Simulation summary

With PET-OMAD-S (machine-learned potential), we obtain for In3Ga4N7 (space group R3m) a bulk modulus of 152 GPa. Calculations on La3Rh2ZnGa2 (space group Cm) with PET-OMat-S (machine-learned potential) yield a bulk modulus of 55 GPa. With MACE-MPA-0 (machine-learned potential), we obtain for BaBi (space group P63/mmc) a bulk modulus of 25 GPa. With DFT-LDA, we obtain for RhTiLiGe (space group F-43m) a bulk modulus of 168 GPa. With r2SCAN meta-GGA, we obtain for PtLuLiGe (space group F-43m) (on the lattice of LiLuNiGe) a bulk modulus of 191 GPa. Calculations on MgZrPd2 (space group Fm-3m) with r2SCAN meta-GGA yield a bulk modulus of 132 GPa. With CHGNet 0.3.0 (machine-learned potential), we obtain for H8Zn3P2O12 (space group P2_1/c) a bulk modulus of 42 GPa. Calculations on BaAuZn2Pb (space group I4mm) with DFT (PBEsol) yield a bulk modulus of 57 GPa. Calculations on ZnNi2Sc (space group P4/mmm) (on the lattice of TiNi2Zn) with r2SCAN meta-GGA yield a bulk modulus of 188 GPa. Calculations on SnZrSe2Te2 (space group P2/m) (on the lattice of TiSnSe2Te2) with rVV10 yield a bulk modulus of 48 GPa. Calculations on beta-cristobalite silica (space group I-42d) with DFT-LDA yield a bulk modulus of 28 GPa. Experimentally, SiO2 (rutile type, P42/mnm) has a bulk modulus of 306 GPa (single crystal, Brillouin scattering). With r2SCAN meta-GGA, we obtain for ScTlF6 (space group R-3) a bulk modulus of 15 GPa. With EAM (force field), we obtain for Au7Ni (space group I4/mmm) (remark: doubtful) a bulk modulus of 169 GPa. With DFT (PBEsol), we obtain for InMn2WB4 (space group Pmmm) a bulk modulus of 214 GPa. Calculations on Li2CdSi (space group Fm-3m) with DFT (PBEsol) yield a bulk modulus of 49 GPa. Calculations on AlMg3B8 (space group P6/mmm) with SG4 yield a bulk modulus of 165 GPa. With r2SCAN meta-GGA, we obtain for Cs2NiTeO6 (space group P-3m1) (on the lattice of Cs2PdTeO6) a bulk modulus of 31 GPa. With DFT (PBEsol), we obtain for Sn3Pd2Ni2 (space group Amm2) a bulk modulus of 112 GPa. Calculations on RuCoCu2Al6 (space group P3m1) with r2SCAN meta-GGA yield a bulk modulus of 135 GPa. With PET-MAD-S 1.6 (machine-learned potential), we obtain for CuIrS4 (space group P2/m) a bulk modulus of 64 GPa. Calculations on Ga4Hf5 (space group P6_3/mcm) with MACE-MPA-0 (machine-learned potential) yield a bulk modulus of 111 GPa. With PET-MAD-S 1.6 (machine-learned potential), we obtain for RbCs3F4 (space group Im-3m) a bulk modulus of 31 GPa. With r2SCAN meta-GGA, we obtain for Al2Ga2Lu (space group I4/mmm) a bulk modulus of 86 GPa. Calculations on La4Al3 (space group R-3) with PET-OMAD-S (machine-learned potential) yield a bulk modulus of 49 GPa.